First-principles data

formula  space group  system  theory  remark  result  lab value
Ag2TiSe3  Imm2  -  PBE0+SOC  -  calculated smallest direct gap 2.600 eV  -
Ca4N2ClI  R-3m  -1.2% biaxial strain in the (11-20) plane  r2SCAN+D4  -  calculated band gap 2.6 eV  -
BaY2O4  Fd-3m  -  DFT-PBEsol  -  transverse speed of sound in a polycrystal 2.555 km/s; elastic Debye temperature 331.7 K  -
Al  P-62m  -  mBEEF  -  volume 16 Å³/atom  Al (Fm-3m): volume = 16.60 Å³/atom (diffraction)
LiLaS2  R3m  -  vdW-DF-C09  -  hole mass (harmonic mean over directions) 0.739 m_e  -
RbSi  P-62m  -  AM05  -  calculated band gap 1.1 eV  -
Nb2ReZn  P4/mmm  -  DFT-PBEsol  -  elastic Debye temperature 331.3 K  -
Ba3SrSn2Te6  Cm  -  DFT (r2SCAN)  -  bulk modulus 29 GPa  -
Ga3InN3As  P3m1  -  MACE-MPA-0 (machine-learned potential)  -  lowest optical phonon at the zone centre (negative if imaginary) 34.72 cm⁻¹  -
YNiAs  P63mc  same cell size and shape as YPdAs  hybrid DFT (HSE06)  doubtful  calculated band gap 0.0 eV  -
Mg4SnC2Sb  P-6m2  -  DFT (r2SCAN)  -  energy of formation 0.3 eV/atom  -
Ge2Si  P-3m1  -  MS2  -  volume 22 Å³/atom  -
Y3PtNi2  P4/mmm  -  MACE-MPA-0 (machine-learned potential)  -  elastic constant C44 24.03 GPa; Poisson's ratio (Hill average) 0.348; longitudinal speed of sound in a polycrystal 3.988 km/s; transverse speed of sound in a polycrystal 1.927 km/s; elastic Debye temperature 236.6 K  -
SrNiGe  P4/nmm  -  DFT-PBEsol  -  bulk modulus 36 GPa  -
TiNbAl6  C2/m  -  HISS  -  calculated band gap 0.0 eV  -
ordered HfZn0.5Cd0.5  P4/mmm  -  PET-MAD-S 1.6 (machine-learned potential)  doubtful: it relaxed to a cell whose proportions differ from the given one's by over 8%  volume 19 Å³/atom  -
Hf2GaSb3  P-4m2  -  AM05  -  density of states within about 0.2 eV of the Fermi level 0.387 states/eV per atom  -
NbV2RuN4  P3m1  -  DFT-PBEsol  doubtful  phonon-limited resistivity at 300 K 135 μΩ cm  -
Tl2GeClBr3  Immm  -  DFT-PBEsol  -  volume 32 Å³/atom  -
HfAu6Ga  P4/mmm  -  DFT (r2SCAN)  -  volume 18 Å³/atom  -
1T-PdSe2  -  uniaxially strained by +1% along [0001]  DFT-PBEsol  -  volume 19 Å³/atom  unstrained PdSe2 (Pbca): volume = 21.20 Å³/atom (diffraction)
BeZn2STe2  P63mc  -  SCAN  doubtful: it includes the strain energy of another functional's geometry  energy of formation -0.6 eV/atom  -
NbCoNiSi2  I-4m2  -  DFT (r2SCAN)  -  net moment 0.2 μB/atom  -
CaPdGe  P63/mmc  -  MACE-MPA-0 (machine-learned potential)  without LO-TO splitting  top optical phonon 185 cm-1  -
beta-ZrSi  Cmcm  -  DFT-PBEsol  without LO-TO splitting  top optical phonon 406 cm-1  -
scheelite-type ScVO4  I41/a  -0.75% biaxial strain in the (001) plane  SG4  -  volume 10 Å³/atom  unstrained ScVO4 (I41/amd): volume = 11.79 Å³/atom (296 K, diffraction)
Be2Zn3S4Se  I-4m2  +3.6% shear strain between [100] and [001]  DFT (r2SCAN)  -  mean distance to the nearest neighbour 2.236 Å; shortest distance from Be to its first shell of neighbours 2.140 Å; longest distance from Be to its first shell of neighbours 2.267 Å  -
Pt2Au  I4/mmm  same cell size and shape as Pt2Pd  DFT (r2SCAN)  -  resistivity times mean free path, ρλ (in the basal plane) 5.833 10⁻¹⁶ Ω m²; resistivity times mean free path, ρλ (along c) 6.829 10⁻¹⁶ Ω m²  -
CaMg5Sb4  P-3m1  -  PET-OMAD-S (machine-learned potential)  -  energy of formation -0.6 eV/atom  -
ordered Hf0.75Ti0.25C  Pmmm  -  DFT-PBEsol  -  bulk modulus 255 GPa  -
HfTiCu4In2  P4/mmm  -  SCAN  -  calculated band gap 0.0 eV  -
La3AlS6  P3m1  -  PET-OMAD-S+D3(BJ) (machine-learned potential)  -  lowest optical phonon at the zone centre (negative if imaginary) 48.99 cm⁻¹  -